{"compound": "C₄H₅N₃O₂", "space_group": "P1", "system": "-1.5% axial strain in the [100] direction", "method": "PBEsol+D3(BJ)", "computed E_g^dir [eV]": 2.463}
{"compound": "C₃H₉IGe", "space_group": "P2₁/m", "system": "in the unit cell of C₃H₉ISn", "method": "SG4", "computed E_g^dir [eV]": 4.018}
{"compound": "SiC (carborundum)", "space_group": "P3m1", "system": "under biaxial strain of +1% in the (112̄0) plane", "observed": "unstrained SiC (cubic, F-43m): smallest direct gap 6.0 eV (300 K); unstrained SiC (α, P63mc): hole mass 1 m_e (weighted average)", "method": "HSE06", "computed E_g^dir [eV]": 3.792, "orientationally averaged effective hole mass (harmonic average) [m0]": 0.587}
{"compound": "Ca₃O₆Sc₂", "space_group": "I4/mmm", "system": "in the unit cell of Ca₃Ga₂O₆", "method": "DD-PBE0", "computed E_g^dir [eV]": 5.108}
{"compound": "CIF₃ (iodotrifluoromethane)", "space_group": "Cmc2₁", "method": "HSE06+D3", "computed E_g^dir [eV]": 4.711}
{"compound": "ordered Cd₀.₇₅Zn₀.₂₅Se₀.₅Te₀.₅", "space_group": "R3m", "method": "optB88-vdW", "computed E_g^dir [eV]": 0.177}
{"compound": "C4H12I4N2", "space_group": "P-1", "method": "HSE06", "computed E_g^dir [eV]": 2.949}
{"compound": "CaSiF₆ (calcium fluosilicate)", "space_group": "R3̄", "method": "GLLB-SC", "computed E_g^dir [eV]": 13.90}
{"compound": "OScSi", "space_group": "R3̄m", "method": "evGW0@PBEsol", "computed E_g^dir [eV]": 1.552, "optical transition energy (median) [eV]": 4.377}
{"compound": "C₁₄H₂₄Sn₂", "space_group": "C2/m", "method": "HSE06+D3", "computed E_g^dir [eV]": 5.769, "orientationally averaged effective hole mass (harmonic average) [m0]": 2.547}
{"compound": "In₂Se₃Ti", "space_group": "P2₁/m", "system": "in the unit cell of In₂ZrSe₃", "method": "r2SCANh", "remark": "doubtful", "computed E_g^dir [eV]": 0.448}
{"compound": "CdMg₂O₃", "space_group": "P2/m", "method": "B1WC", "computed E_g^dir [eV]": 2.994, "optical transition energy (median) [eV]": 10.72}
{"compound": "double perovskite La₂LiNbO₆", "method": "HSE06", "computed E_g^dir [eV]": 5.246}
{"compound": "ordered Mg₀.₇₅Zn₀.₂₅S", "space_group": "P4̄3m", "method": "GGA-PBEsol", "computed E_g^dir [eV]": 2.867}
{"compound": "AlGaN2", "space_group": "P3m1", "method": "HSE06@PBE", "computed E_g^dir [eV]": 4.101}
{"compound": "GaBPAs", "space_group": "R3m", "system": "+2.4% biaxial strain in the (0001) plane, other dimensions held", "method": "evGW0@r2SCAN", "computed E_g^dir [eV]": 1.835}
{"compound": "AuBi₂CuTe₆", "space_group": "Cm", "system": "+2.4% axial strain in the [001] direction", "method": "HSE06", "computed E_g^dir [eV]": 0.590, "strain energy [meV/atom]": 2.886, "σ (uniaxial, tension positive) [GPa]": 1.124}
{"compound": "Mg₂O₈Sn₃", "space_group": "C2/m", "method": "OFR2", "computed E_g^dir [eV]": 2.746}
{"compound": "RbNCO", "space_group": "R3m", "method": "HSE06", "computed E_g^dir [eV]": 5.821}
{"compound": "ordered In₀.₁₂₅Ga₀.₈₇₅Se₀.₈₇₅S₀.₁₂₅", "space_group": "P3m1", "system": "under biaxial strain of +1% in the (0001) plane", "method": "rev-vdW-DF2", "computed E_g^dir [eV]": 0.428}
{"compound": "C₆H₄N₂O", "space_group": "P2₁/c", "system": "at p = 2 GPa", "method": "LDA", "computed E_g^dir [eV]": 2.441}
{"compound": "CuNbS₃", "space_group": "R3̄", "method": "r2SCAN0", "computed E_g^dir [eV]": 1.790, "optical transition energy (median) [eV]": 3.003}
{"compound": "ordered Ga₀.₂₅Al₀.₇₅P₀.₅Sb₀.₅", "space_group": "Amm2", "method": "HSE06", "computed E_g^dir [eV]": 1.132}
{"compound": "C₅H₁₀N₂O₇P₂", "space_group": "P1̄", "system": "at p = 4 GPa", "method": "r2SCAN+D4", "computed E_g^dir [eV]": 5.177}
{"compound": "N (elemental nitrogen)", "space_group": "P1̄", "system": "+1.5% axial strain in the [010] direction", "observed": "N2 (Pa-3): optical gap 8.5 eV (film, 6 K, VUV absorption)", "method": "r2SCAN+D3(BJ)", "computed E_g^dir [eV]": 7.608}
{"compound": "tetragonal CHN", "system": "at p = 2 GPa", "method": "HSE06+D3", "computed E_g^dir [eV]": 8.145}
{"compound": "Bi₂OS₂", "space_group": "P4/nmm", "system": "at p = 2 GPa", "observed": "Bi2OS2 (tetragonal layered, CeOBiS2 type, P4/nmm) at ambient pressure: band gap 0.99 eV (powder, diffuse reflectance)", "method": "vdW-DF-cx", "computed E_g^dir [eV]": 0.840}
{"compound": "C₁₆H₂₄Cl₂N₂O₄", "space_group": "P1̄", "system": "under biaxial strain of -2% in the (001) plane", "method": "rVV10", "computed E_g^dir [eV]": 1.569}
{"compound": "double perovskite strontium aluminum tantalate", "system": "under biaxial strain of +0.5% in the (110) plane", "method": "HSE06", "computed E_g^dir [eV]": 4.748, "optical transition energy (median) [eV]": 10.58}
{"compound": "Br₂Cu₂I₂Zn", "space_group": "P1", "method": "HSE06", "computed E_g^dir [eV]": 2.889, "orientationally averaged effective hole mass (harmonic average) [m0]": 0.784, "arithmetic mean of the Voigt and Reuss shear moduli [GPa]": 10.67, "Hill-averaged Young's modulus [GPa]": 27.22, "ν (Hill average)": 0.276, "longitudinal wave speed c_L in a polycrystal [km s⁻¹]": 2.658}
{"compound": "ordered Sn₀.₅Ge₂.₅N₄", "space_group": "F4̄3m", "method": "MVS", "computed E_g^dir [eV]": 3.036}
{"compound": "C5H4N2O3S2", "space_group": "P-1", "system": "-3.6% biaxial strain in the (001) plane, other dimensions held", "method": "CAM-B3LYP", "computed E_g^dir [eV]": 6.089}